Computed values

TiCu in No. 62
functional: PET-OMAD-S (machine-learned potential)
cell volume per atom: 13.8 Å³/atom
measured: TiCu (P4/mmm): volume = 14.08 Å³/atom (diffraction)

ScSbSe$_{2}$Te in No. 160
functional: SevenNet-l3i5+D3(BJ) (machine-learned potential)
cell volume per atom: 26.4 Å³/atom